β-Li₃N
functional: PBEsol
volume: 8.4 Å³/atom
observed: Li3N (P6/mmm): volume = 11.36 Å³/atom (diffraction)

NbWS₃Se (space group C2/m), biaxially strained by -0.75% in the (100) plane
functional: PBE+D3(BJ)
volume: 18.4 Å³/atom

TaZr₂W₄Al (space group P4/mmm)
functional: PBE
volume: 17.6 Å³/atom

KAg₂PS₄ (space group I-42m)
functional: r2SCAN
volume: 22.7 Å³/atom
observed: volume = 22.56 Å³/atom (diffraction)